4H-Cu by AM05 → density of states within about 0.2 eV of the Fermi level 0.318 states/eV per atom, mean Fermi velocity 10.07 10⁵ m/s
Al$_4$PSb$_3$ (Pmm2), +2% biaxial strain in the (001) plane, other dimensions held by PET-OMat-S (machine-learned potential) → energy relative to the unstrained cell 8.082 meV/atom, mean in-plane stress, positive in tension 2.261 GPa
InScO3 (P3m1), -1.2% biaxial strain in the (11-20) plane by MACE-MPA-0 (machine-learned potential) → volume 12 Å³ per atom
LuNi2B2C (I4/mmm), -0.75% uniaxial strain along [110] by PBEsol → density of states within about 0.2 eV of the Fermi level 0.482 states/eV per atom, energy relative to the unstrained cell 0.580 meV/atom, uniaxial stress, positive in tension -2.551 GPa
VS$_2$, two-dimensional structure by PBE → work function 5.5 eV
aurivilliusite (Hg$_2$OI), -0.8% uniaxial strain along [100] by LDA → volume 24 Å³ per atom; vs lab value: unstrained Hg2OI (C2/c): volume 25.21 Å³/atom (diffraction)
GeSi11 (P3m1) by GFN1-xTB (tight binding) → electron effective mass 0.34 electron masses
arsenopyrite FeAsS by WC → volume 14 Å³ per atom; vs lab value: volume 14.62 Å³/atom (diffraction)